Simulation summary

| crystal | space group | case | functional | result | observed |
|---|---|---|---|---|---|
| CoLa₃ (100) | Pnma | d_slab = 6.9 Å | DFT-HSE06 | calculated band gap 0.00 eV | bulk CoLa3 (Pnma): band gap 0 eV (a metal, no gap) |
| Ag₄GeSb₃Te₈ | R3̄m | - | optB86b-vdW | near-Fermi-level density of states (DOS, window half-width ≈ 0.4 eV) 0.317 states/eV per atom | - |
| Ta₄SiSe₈ (001) | F4̄3m | d_slab = 15.5 Å | MVS | near-Fermi-level density of states (DOS, window half-width ≈ 0.2 eV) 0.261 states/eV per atom | - |
| WTaO₄ | Cm | 2D sheet, 1L | rVV10 | near-Fermi-level density of states (DOS, window half-width ≈ 0.2 eV) 0.374 states/eV per atom | - |